* ordered In<sub>0.5</sub>Al<sub>0.5</sub>P (space group No. 156), P3m1 ordering, 17% unlike pairs: MS2 volume 23 Å³/atom
* Zr<sub>2</sub>MgP<sub>3</sub>Cl (space group No. 123): MACE-MPA-0 (machine-learned potential) volume 20 Å³/atom
* TiSiC<sub>2</sub> (space group No. 156): DFT (LDA) volume 11 Å³/atom
* Ni-Ga-Bi compound Ni<sub>6</sub>GaBi (space group No. 25), +1.5% equibiaxial strain in (010): PET-OMat-S (machine-learned potential) volume 13 Å³/atom
* ordered Sn<sub>0.5</sub>Ge<sub>0.5</sub>O<sub>2</sub> (space group No. 65), +3% uniaxial deformation along [100]: DFT-PBEsol volume 11 Å³/atom
* Rh-Al compound RhAl<sub>3</sub> (space group No. 221), -2% uniaxial deformation along [111]: revTPSS volume 14 Å³/atom
* BaSrSn2Se6 (space group Imm2): DFT-PBEsol volume 28 Å³/atom
* copper indium aluminum oxide (Cu<sub>2</sub>InAlO<sub>4</sub>) (space group No. 187), +2% uniaxial deformation along [0001]: PET-OMat-S (machine-learned potential) volume 12 Å³/atom
* gallium indium oxide (GaInO<sub>3</sub>) (space group No. 160): SevenNet-0 (machine-learned potential) volume 13 Å³/atom; vs observed: GaInO3 (P63/mmc): volume 11.42 Å³/atom (diffraction)
* CuAu-ordered Al<sub>0.5</sub>Ga<sub>0.5</sub>As, +1% uniaxial deformation along [100]: PET-OMAD-S+D3(BJ) (machine-learned potential) volume 22 Å³/atom
* hexagonal InNi<sub>2</sub>: PET-OMat-S (machine-learned potential) volume 14 Å³/atom; vs observed: volume 12.97 Å³/atom (diffraction)
* La-Au compound LaAu (space group No. 221): DFT (LDA) volume 25 Å³/atom
* indium gallium scandium nitride (In<sub>2</sub>Ga<sub>3</sub>ScN<sub>6</sub>) (space group No. 156): PET-OMAD-S (machine-learned potential) volume 13 Å³/atom
* Co2NiAl (space group I4/mmm): PET-OMat-S (machine-learned potential) volume 11 Å³/atom
* ordered Zr<sub>0.5</sub>Ti<sub>0.5</sub>O<sub>2</sub> (space group No. 115), under 6 GPa pressure: PET-MAD-S 1.6 (machine-learned potential) volume 10 Å³/atom
* CdZnS2 (space group P3m1): PET-MAD-S 1.6 (machine-learned potential) volume 22 Å³/atom
* Li2Be2CS (space group P4mm): DFT (LDA) volume 10 Å³/atom
* cubic strontium dichloride: r2SCAN+D3(BJ) volume 28 Å³/atom; vs observed: volume 28.30 Å³/atom (diffraction)
* Cu2CoSnS4 (space group Fmm2), +2% uniaxial strain along [010]: PET-OMat-S (machine-learned potential) volume 20 Å³/atom; vs observed: unstrained Cu2CoSnS4 (I-42m): volume 19.63 Å³/atom (diffraction)
* LaScAl2O6 (space group P4/mmm), at 5 GPa: PET-OMat-S (machine-learned potential) volume 10 Å³/atom
* ordered Mg<sub>0.25</sub>Zn<sub>0.75</sub>O (space group No. 156), -1.2% equibiaxial strain in (0001): rigid-ion Morse (force field) volume 12 Å³/atom
* indium gallium phosphide (InGa<sub>2</sub>P<sub>3</sub>) (space group No. 119): DFT-PBE volume 23 Å³/atom
* AgGaS2 (space group Pmn21): DFT-r2SCAN volume 22 Å³/atom; vs observed: AgGaS2 (I-42d): volume 21.15 Å³/atom (diffraction)
* potassium rubidium manganese fluoride (KRbMn<sub>2</sub>F<sub>6</sub>) (space group No. 225): DFT-PBE volume 15 Å³/atom